First-principles data

- LiBi (P4/mmm), (110) surface, 7.1 Å film: optB86b-vdW calculated band gap 0.00 eV; vs experimental value: bulk LiBi (P4/mmm): band gap = 0 eV (a metal, no gap)
- MgSnF6 (R-3), (11-20) surface, 8.0 Å film: HSE12 calculated band gap 7.83 eV